DFT results

According to DFT-PBE, Mn5Ni8Sn3 in R-3m, no. 166 has an a-axis length of 4.225 Å and a unit-cell edge length c of 41.81 Å.
At the DFT (LDA) level, NaLaSn2O6 in Fm-3m (at 7.5 GPa) shows an electron effective mass m* of 0.26 m0.
At the DFT-PBE level, CuSnO3 in R-3 (remark: not the ground state) shows an atomic volume of 11.7 Å³/atom.
At the PBE+D3(BJ) level, W2Mo2S7Se in Pm, no. 6 shows an electron effective mass m* of 0.63 m0.
At the DFT-r2SCAN level, In2GaSb3 in Cc, no. 9 ((010) biaxial strain, ε = -1%) shows a strain energy per atom of 2.063 meV atom⁻¹ and a half-trace of the in-plane stress tensor (compression negative) of -0.969 GPa.
At the DFT-PBEsol level, GaAl2N3 in P3m1, no. 156 ((11-20) biaxial strain, ε = +2%) shows a strain component in the direction normal to (11-20) of -0.946 %.
At the PBE+D3 level, In4B4As3P5 in Pmm2, no. 25 shows an atomic volume of 18.8 Å³/atom.
According to PET-OMat-S (machine-learned potential), W2Ni in I4/mmm has a lowest zone-center optical phonon frequency (negative if imaginary) of 120.4 cm⁻¹.
Experimentally, unstrained KZnP (P63/mmc) has a volume of 24.48 Å³/atom (diffraction). According to DFT-r2SCAN, KZnP in P63/mmc, no. 194 ((0001) biaxial strain, ε = -1%) has an atomic volume of 23.6 Å³/atom.
According to DFT-PBE, KNaSbNbO6 in F-43m (+3% biaxial strain in the (110) plane) has a low-frequency dielectric constant of 68.6.
At the r2SCAN+D3(BJ)-ATM level, Sc2YAlN4 in Cm, no. 8 shows an atomic volume of 11.5 Å³/atom.
At the PET-OMat-S+D3(BJ) (machine-learned potential) level, ordered InP0.75As0.25 in Amm2, no. 38 (+1.5% [100]/[001] shear strain) shows a strain energy per atom of 0.782 meV atom⁻¹ and a shear stress of 0.613 GPa.
According to DFT-PBE, VSi3C4 in P3m1, no. 156 has a DOS near E_F (about ±0.2 eV) of 0.238 states/eV per atom, a spin polarisation of the electronic states near the Fermi level of -16.43 % and a largest local spin magnetic moment μ_spin of 0.548 μ_B.
According to DFT-PBEsol, lithium hexafluoroarsenate (LiAsF6) in R-3, no. 148 has an atomic volume of 12.0 Å³/atom.
At the DFT-PBEsol level, Pb5C4Ge in R3m (at 1.5 GPa) shows an a-axis length of 3.800 Å, a unit-cell edge length c of 48.78 Å, a D_calc of 9.445 g/cm3, an avg. NN distance r_NN of 2.319 Å, a shortest Pb–neighbor distance in the first coordination shell of 2.249 Å and a longest center-to-vertex distance in the Pb coordination polyhedron of 2.320 Å.
In the lab, In2Ge2O7 (C2/m) at ambient pressure shows a band gap of 4.43 eV. At the DFT (LDA) level, thortveitite-type indium germanate in C2/m, no. 12 (under 5 GPa) shows a calculated minimum direct energy gap of 1.930 eV.